Computed values

Formula  Space group  Theory  Atomic volume [Å³/atom]  observed
CaAl2P2  P6_3/mmc  r²SCAN  21  -
Sr2Ag5Cd5  Pmmm  r²SCAN  23  -
SrAgAs  P6_3/mmc  r²SCAN  25  volume 24.55 Å³/atom (diffraction)
NdCoSi2  Cmcm  r²SCAN  17  -
Ca2LaFe2GaO8  Pm  r²SCAN  12  -
rubidium pyroselenite  P1  HSE06+D3  20  -
PmZn3  P6_3/mmc  r²SCAN  19  -
Ti6Ge3As2  Ibam  r²SCAN  16  -
low-temperature tetragonal (LTT) Nd2NiO4  -  r²SCAN  13  volume 12.93 Å³/atom (diffraction)
HgSnTeO6  P-31c  r²SCAN  13  -
Cu2HgSiTe4  I-42m  HSE06+D3  27  -
Sr3Ac2Ge4  P21/c  r²SCAN  31  -
Co7Ni2  P-31m  r²SCAN  11  -
tetragonal yttrium pyrogermanate  -  HSEsol  13  volume 13.02 Å³/atom (diffraction)
Cs2InBr5  I4mm  r2SCAN+rVV10  40  -
ZnTe  F-43m  r²SCAN  29  volume 28.22 Å³/atom (diffraction)
potassium hexafluorotantalate  P4_2/mcm  r²SCAN  17  -
lead diselenide  I4/mcm  r2SCAN+rVV10  27  -
Zr4InN2  Cmcm  r²SCAN  17  -
Ti3Co4Cu  P4/mmm  r²SCAN  13  -
Ti8Al4C3O  P6_3/mmc  r²SCAN  14  -
MgTi3O  Cmcm  r²SCAN  15  -
Hf3PtC  Cmcm  r²SCAN  17  -
KVO2(SO4)  P2_12_12_1  r2SCAN+U  14  -